Calculated properties

RbPd$_2$Ge$_2$ (rubidium palladium germanide) (I4/mmm) by r²SCAN → mass density 6.03 g/cm3, ΔE vs. competing phases 62 meV/atom, cohesive energy 3.70 eV/atom, density of states at the Fermi energy 0.43 per eV per atom
fourfold vacancy in polar HfO2 at Δμ(O) = −1.5 eV by HSE06 → relaxation energy of the first added electron 1.36 eV, effective electron correlation energy U 0.224 eV, E$_{bind}$ 0.000 eV
FeAsO4 (P-1) by a learned potential, on a structure that the potential relaxed and DFT didn't → MLIP-relaxed volume (no DFT relaxation) 13.26 Å³/atom, formation energy from a machine-learning potential on its own relaxed structure without DFT relaxation -1.578 eV/atom, MLP-predicted formation energy with respect to competing phases for a structure relaxed by the MLP only, without DFT 5 meV/atom; vs measured: FeAsO4 (P21/c): volume 12.36 Å³/atom (diffraction), formation enthalpy -899 kJ/mol (298.15 K, calorimetry)
ZrN (B$_1$) (N richness: 0.5) by PBE surface energies in the Wulff construction → percentage of {100} facets 83.0 %
WOSe2 (P4/mbm) by r2SCAN+rVV10 → magnetic moment 0.00 μB/atom
MgAl$_2$S$_4$ (magnesium aluminum sulfide) (C222$_1$), ion: Mn2+ by a hybrid's calculation of manganese's light (HSE06 ΔSCF on r2SCAN+U's structure, scaled to measurement) → Mn²⁺ photoluminescence (PL) energy 2.15 eV
Na$_2$ZrS$_3$ (sodium zirconium sulfide) (C2/m) by r2SCAN+rVV10 → mass density 3.12 g/cm3, cohesive energy 4.64 eV/atom
Ta5B12H (P1), no spin by r²SCAN → mass density 10.67 g/cm3, cohesive energy 7.06 eV/atom, density of states at the Fermi energy 0.159 per eV per atom
TbNiAl$_2$ intermetallic (Cmcm) by r²SCAN → volume 17.8 Å³/atom
InSnF$_7$ (indium tin fluoride) (P2$_1$) by HSE06 → calculated direct band gap 5.61 eV
Ru3HoC (Pm-3m, no. 221) by r²SCAN → mass density 11.36 g/cm3, ΔE vs. competing phases -15 meV/atom, density of states at the Fermi energy 0.43 per eV per atom
CaH$_4$N$_2$ (I4$_1$/amd) by r2SCAN+rVV10 → mass density 1.78 g/cm3, ΔE vs. competing phases -81 meV/atom, cohesive energy 3.73 eV/atom; vs measured: density 1.74 g/cm³ (anatase type, pycnometry)